Simulation summary

Within DFT (PBEsol), monoclinic CaCuO₂ (space group P2₁/m, #11) (at 2 GPa) is found to have a cell volume per atom of 12.0 Å³ per atom.
trigonal MgCdZn₄O₆ (space group P3, #143) was studied in DFT (PBEsol), where its theoretical energy gap equals 0.83 eV.
tetragonal NbIr₂Co (space group P4/mmm, #123) was studied in DFT (r2SCAN), where its electronic DOS in a window of about ±0.2 eV centered on the Fermi energy equals 0.455 states/eV per atom, its average Fermi velocity equals 5.117 10⁵ m/s and its E − E(Cmcm) equals 8.39 meV atom⁻¹.
trigonal Hf₄TiS₅Se₅ (space group P3m1, #156) was studied in HSE06+D3(BJ) (remark: doubtful: the run may have ended in a false, metastable or unconverged electronic or spin state), where its theoretical energy gap equals 0.49 eV.
Within DFT (PBEsol), inverse Heusler Mn₂CuSi (remark: doubtful) is found to have a theoretical energy gap of 0.00 eV.
Within DFT (PBEsol), monoclinic BaCaAl₂O₅ (space group Cm, #8) is found to have a volumetric mass density of 4.643 g/cm^3, an average nearest-neighbor distance of 1.970 Å, a lattice constant a of 7.847 Å, a unit-cell edge length c of 5.516 Å, a lattice angle β of the conventional cell of 134.7 deg and an average distance from the Ba site to its 8 nearest neighbors of 2.690 Å.
Within vdW-DF-C09, cubic CrMn₂Co (space group Fm3̄m, #225) (remark: doubtful) is found to have an electronic DOS in a window of about ±0.2 eV centered on the Fermi energy of 0.431 states/eV per atom, an average Fermi velocity of 2.757 10⁵ m/s, a spin polarisation in the vicinity of the Fermi level of 52.27 % and a largest single-site spin moment (m_max) of 2.921 Bohr magnetons.
Within HISS, monoclinic Mg₃Y₂LuN₃O₃ (space group C2/m, #12) is found to have a theoretical energy gap of 2.76 eV.
Within PET-OMat-S (machine-learned potential), orthorhombic Na₂PbI₄ (space group Imma, #74) is found to have a bulk modulus of 15 GPa.
hexagonal CaNiSi₂ (space group P6₃/mmc, #194) (+2% uniaxial strain along [0001]) was studied in DFT (r2SCAN), where its lattice constant a equals 3.848 Å, its unit-cell edge length c equals 10.90 Å, its volumetric mass density equals 3.680 g/cm^3, its average nearest-neighbor distance equals 2.497 Å, its shortest center-to-vertex distance in the Si coordination polyhedron equals 2.318 Å and its longest Si bond length in the first coordination shell equals 2.587 Å.
rhombohedral Ca₆W₂N₆O (space group R3̄, #148) was studied in AM05, where its orientationally averaged effective hole mass (harmonic average) equals 0.900 m_0.
Within AM05, L12 Pt₃Al (+2% biaxial strain in the (111) plane, other dimensions held) is found to have a theoretical energy gap of 0.00 eV.
Within MS0, trigonal SrCu₂GeS₄ (space group P3₂21, #154) is found to have a cell volume per atom of 20.7 Å³ per atom. In the lab, SrCu2GeS4 (P32) shows a volume of 20.81 Å³/atom (diffraction).
Within hybrid DFT (HSE06), monoclinic Au₂B₂S₂TeSe (space group C2, #5) is found to have a formation enthalpy of -0.03 eV per atom.
CsCl-type PbSe (at 6 GPa) was studied in DFT (PBEsol), where its electronic DOS in a window of about ±0.2 eV centered on the Fermi energy equals 0.474 states/eV per atom and its average Fermi velocity equals 6.321 10⁵ m/s.
Within PBEsol+D3(BJ), triclinic C₂₂H₈S₆ (space group P1̄, #2) (remark: doubtful) is found to have an orientationally averaged effective hole mass (harmonic average) of 3.764 m_0.